Ga4NPAs2 [Amm2] by r²SCAN (remark: without LO-TO splitting) → maximum zone-center phonon frequency (no LO-TO splitting) 485 cm-1
BaY$_{2}$S$_{3}$ [P$\bar{3}$m1, trigonal] by GGA-PBEsol → theoretical band-gap energy 0.0 eV
ZrIr$_{2}$Cu [P4/mmm, tetragonal] by HSE → theoretical band-gap energy 0.0 eV
Tl$_{3}$VSe$_{4}$ [I$\bar{4}$3m, cubic], +4.5% equibiaxial strain in (111), other strain components zero by r²SCAN (remark: without LO-TO splitting) → maximum zone-center phonon frequency (no LO-TO splitting) 368 cm-1 [lab value: unstrained Tl3VSe4 (I-43m): highest zone-centre phonon 366 cm⁻¹ (at 300 K, by Raman spectroscopy)]
ordered Sn$_{0.2}$Si$_{0.8}$ [C2/m, monoclinic] by r²SCAN → lowest q = 0 optical phonon frequency ν$_{opt}$ (minus sign if imaginary) 69.33 cm-1, isotropic average of the lattice thermal conductivity tensor at room temperature 39.06 W/m·K, isotopically pure lattice thermal conductivity κ$_{pure}$ at room temperature, averaged over x, y and z 42.37 W/m·K
LaCr$_{2}$Si$_{2}$C [P4/mmm, tetragonal] by rev-vdW-DF2 → theoretical band-gap energy 0.0 eV
Rb2SF4Br2 [I4/mmm] by SevenNet-l3i5 (machine-learned potential) → Hill-averaged shear modulus G$_{H}$ 3.90 GPa, Young's modulus (Voigt–Reuss–Hill average) 10.63 GPa, c$_{11}$ 24.88 GPa, c$_{12}$ 5.59 GPa, c$_{13}$ 9.39 GPa, c$_{33}$ 17.98 GPa
AlBr$_{2}$I [P$\bar{1}$, triclinic], under 2 GPa by r2SCAN-L → theoretical band-gap energy 3.6 eV
KMgSb [P4/nmm, tetragonal] by AM05 → E$_{form}$ -0.6 eV atom⁻¹
MgNi$_{2}$Al [Fm$\bar{3}$m, cubic] by HSE → average DOS within approximately ±0.2 eV of the Fermi level 0.402 states/eV per atom, average v$_{F}$ 8.376 10⁵ m/s
MgCdZn$_{2}$Te$_{4}$ [R3m, rhombohedral] by r²SCAN → static k value 10
LiNbO3-type LiTaO$_{3}$, biaxial ε$_{∥}$ = +3%, (0001) plane by PET-OMat-S+D3(BJ) (machine-learned potential) → cell volume per atom 11 Å^3/atom [lab value: unstrained LiTaO3 (R3c): volume 10.57 Å³/atom (293 K, diffraction)]